Simulation summary

Q: What does r²SCAN give for the (100) facet of In4GeS3 (space group #59) (5.5 Å film)?
A: The surface energy is 0.26 J/m².

Task: estimate the PET-OMat-S+D3(BJ) (machine-learned potential) result for In2AlGa2As4Sb (space group #8).
Answer: bulk modulus 58 GPa

Experimentally, Rh0.66Pt0.33 (fcc solid solution, Fm-3m) has a bulk modulus of 259 GPa (300 K, synchrotron XRD in diamond anvil cell).
Q: What does MACE-MPA-0 (machine-learned potential) give for Rh2Pt (space group #139)?
A: The bulk modulus is 272 GPa.

Q: What does r²SCAN give for SrRh2O6 (space group #162)?
A: The density of states within about 0.4 eV of the Fermi level is 0.412 states/eV per atom, the spin polarisation near the Fermi level is -60.18 % and the largest spin moment on one atom is 0.992 μB.

Task: estimate the HSE06 result for CoNi4Ag3 (space group #65) (remark: doubtful: it includes the strain energy of another functional's geometry).
Answer: formation energy 0.17 eV per atom

Task: estimate the r²SCAN result for a neutral Zr vacancy (site 2 of 2) in Zn3Al2Zr3N8 (space group Cm) (32-atom cell, from the pure elements).
Answer: formation energy 9.79 eV

Task: estimate the r2SCAN+rVV10 result for the (110) facet of Co4CuGa5 (space group #123) (4.0 Å film).
Answer: density of states within about 0.2 eV of the Fermi level 0.378 states/eV per atom and largest spin moment on one atom 1.720 μB

Q: What does PBEsol give for VCu5Al2 (space group #47)?
A: The density of states within about 0.4 eV of the Fermi level is 0.420 states/eV per atom and the largest spin moment on one atom is 1.054 μB.

Q: What does HSE06 give for Ge substituting for P (site 5 of 5) in Ba2P7Br (space group P21/m) (1 in 28)?
A: The substitution energy is 1.46 eV.

Task: estimate the r²SCAN result for the (010) facet of Zr2CoS4 (space group #8) (7.2 Å film).
Answer: surface energy 0.83 J/m²

Task: estimate the HSE06 result for ordered TaW0.75Mo0.25 (space group #47).
Answer: density of states within about 0.4 eV of the Fermi level 0.666 states/eV per atom

Task: estimate the vdW-DF result for Se substituting for Br (site 2 of 2) in Cs5HBr4 (space group Fmmm) (1 in 12) (remark: doubtful: the moment doesn't fit the electron count, so bands are partly filled on this k-mesh).
Answer: net spin moment of the cell 0.792 μB and largest spin moment on one atom 0.648 μB